Formula, Symmetry, Functional, Result, observed
VHCl4, C2/c, r2SCAN+U+rVV10, E_form -1.14 eV/atom, -
Ti2TaAl3 intermetallic, Cmmm, r²SCAN, nearest-neighbour spacing d(Al–Al) 2.80 Å; distance between the nearest titanium and tantalum atoms 2.81 Å, -
thallium calcium vanadium chloride (TlCaVCl6), P312, r2SCAN+U+rVV10, ΔE_hull 45 meV/atom; ρ 3.23 g/cm³; formation energy with SOC -1.788 eV/atom, -
SrAu4In2Al, R-3m, r²SCAN, "unscreened free-carrier plasma energy ħω_p 5.59 eV; minimum principal-axis bare plasma energy ħω_p,min 2.67 eV; position of the lowest plasmon resonance 10.94 eV; plasmonic quality factor −ε1/ε2 at 633 nm 0.48; αs (opaque sample) 29 %; T_vis of a 10 nm film 18 %", -
Sr2RhIrAl4 intermetallic, Amm2, r²SCAN, colour parameter L* 76; a* value 4; CIE b* 13; chroma C* 13, -
barium vanadium oxide (BaV2O6), C2/m, r²SCAN, mean Bader basin volume V_Bader of Ba 25.1 Å^3; mean Bader basin volume V_Bader of V 7.2 Å^3; mean Bader basin volume V_Bader of O 18.0 Å^3, -
F6 H4 N1 Sb1, C2/c, HSE06, calculated VBM–CBM gap 7.67 eV, -
tantalum niobium tungsten telluride (TaNb2WTe8), Imm2, r2SCAN+rVV10, absolute value of the spin moment μS at the Ta site (SOC included) 0.14 Bohr magnetons; absolute value of the spin moment μS at the W site (SOC included) 0.18 Bohr magnetons, -
Tm2ZnS4, Pnma, r²SCAN, conduction-band effective mass 0.65 m_0, -
platinum rhodium telluride (Pt3RhTe8), R-3m, r2SCAN+rVV10, mean Bader basin volume V_Bader of Pt 20.5 Å^3; mean Bader basin volume V_Bader of Rh 17.6 Å^3; mean Bader basin volume V_Bader of Te 30.6 Å^3, -
Ca8Pt2Au3 intermetallic, Cmmm, r²SCAN, 3d-projected local density of states at the Fermi level per eV per calcium atom 0.48; 5d-projected local density of states at the Fermi level per eV per platinum atom 0.067; 5d-projected local density of states at the Fermi level per eV per gold atom 0.028, -
Mg2AgAl intermetallic, Cmcm, r²SCAN, E_form -0.12 eV/atom, -
Cu2Au7Ga2 intermetallic, C2/m, r²SCAN, N(EF) including spin-orbit coupling 0.33 per eV per atom, -
SrCaAg2I6, R-3, r2SCAN+rVV10, mean Bader basin volume V_Bader of Ag 27.5 Å^3; mean Bader basin volume V_Bader of Sr 20.4 Å^3; mean Bader basin volume V_Bader of Ca 14.5 Å^3; mean Bader basin volume V_Bader of I 51.0 Å^3, -
SrAg10In2 intermetallic, Fmmm, r²SCAN, ratio of absorption cross-section to particle volume for a small sphere suspended in water at wavelengths of 400 to 700 nm 22 μm²/μm³; ratio of absorption cross-section to particle volume for a small sphere suspended in water at wavelengths of 700 to 1350 nm 2.3 μm²/μm³, -
VFe4Co intermetallic, P4/mmm, r²SCAN, bulk elastic modulus 166 GPa, -
Cu1 Li5 O8 P2, Pm, r²SCAN, electron effective mass for density of states calculations 0.58 m_0; effective DOS Nc (T = 300 K) 1.1e+19 per cm³; energy difference between the first and second conduction bands 2.70 eV; effective mass of holes 6.0 m_0; hole DOS mass mdh 9.0 m_0; effective DOS Nv (T = 300 K) 6.7e+20 per cm³, -
Cs5AsS4Br2, Amm2, r2SCAN+rVV10, electron effective mass me* along the b direction 1.1 m_0; electron effective mass along [001] 1.1 m_0, -
MoFePt2 intermetallic, I4/mmm, r²SCAN, mean atoms-in-molecules (AIM) charge on Mo 0.96 e; mean atoms-in-molecules (AIM) charge on Fe 0.61 e; mean atoms-in-molecules (AIM) charge on Pt -0.78 e, -
calcium palladium germanide (CaPd2Ge2), P4/nmm, r²SCAN, width of the photon-energy range with hyperbolic dispersion 0.00 eV; average interband contribution to Im(ε) in the 800–2500 nm range 40, -
C3H8N2O, P2_1/c, r2SCAN + SOC, r2SCAN gap with SOC 5.52 eV, -
BaAg8In4 intermetallic, I4/mmm, r²SCAN, "unscreened free-carrier plasma energy ħω_p 5.52 eV; minimum principal-axis bare plasma energy ħω_p,min 4.77 eV; position of the lowest plasmon resonance 8.22 eV; plasmonic quality factor −ε1/ε2 at 633 nm 1.2; αs (opaque sample) 27 %; T_vis of a 10 nm film 30 %", -
Pd16Se7, I-43m, r²SCAN, mean atoms-in-molecules (AIM) charge on Pd 0.07 e; mean atoms-in-molecules (AIM) charge on Se -0.16 e, -
V2RhPd6 intermetallic, C2/m, r²SCAN, modulus of rigidity (G) 81.3 GPa; Young's modulus E 213 GPa; negative ratio of transverse to axial strain 0.31; ρ 10.8 g/cm³; bulk modulus (K) 185 GPa; universal elastic anisotropy index 0.77, -
monoclinic FePO4, -, r2SCAN+U shifted to the HSE06 gap, direct optical absorption onset E_onset at 1 μm⁻¹ 4.19 eV; calculated offset of the absorption onset above the band gap 0.04 eV; direct optical absorption onset E_onset at 10 μm⁻¹ 4.24 eV; coefficient of direct absorption for 589 nm light 0.00 per μm; maximum theoretical PV efficiency for a 0.5-micrometer-thick absorber (direct absorption only) 0.0 %, -
KNa2MgH5, Immm, r²SCAN, conduction-band effective mass 0.56 m_0, -
V6MoRh intermetallic, Cmmm, r²SCAN, reflectivity (450 nm) 56 %; reflectivity (550 nm) 59 %; reflectivity (633 nm) 62 %; reflectivity (650 nm) 63 %, -
rubidium potassium neptunium chloride (RbKNp2Cl8), P-1, r2SCAN+rVV10, ΔE_hull 75 meV/atom; cohesive energy per atom 4.25 eV/atom; ρ 4.14 g/cm³; formation energy with SOC -2.367 eV/atom, -
silver iridium sulfide (AgIr5S8), F-43m, r²SCAN, mean atoms-in-molecules (AIM) charge on Ag 0.43 e; mean atoms-in-molecules (AIM) charge on Ir 0.56 e; mean atoms-in-molecules (AIM) charge on S -0.40 e, -
Ca3MgRh, C2/m, r²SCAN, width of the photon-energy range with hyperbolic dispersion 0.00 eV; average interband contribution to Im(ε) in the 800–2500 nm range 29, -
yttrium vanadium oxide (YVO4), Cmcm, r²SCAN, "bandgap pressure coefficient αP -0.8 meV/GPa; calculated ∂Eg/∂(ln V) 0.05 eV; calculated direct band gap deformation potential ∂Eg,dir/∂ln V -0.29 eV; bulk modulus (K) 63.4 GPa", "YVO4 (I41/amd): pressure slope of the gap = 18.7 meV/GPa (by optical absorption, on a single crystal), bulk modulus = 138 GPa"
Y2Ir2Zn15 intermetallic, R-3m, r²SCAN, electron occupation of the 4d subshell per yttrium atom 2.8; occupied Y 4d band centre relative to EF -2.31 eV; electron occupation of the 5d subshell per iridium atom 8.5; occupied Ir 5d band centre relative to EF -2.57 eV; electron occupation of the 3d subshell per zinc atom 10; occupied Zn 3d band centre relative to EF -7.74 eV, -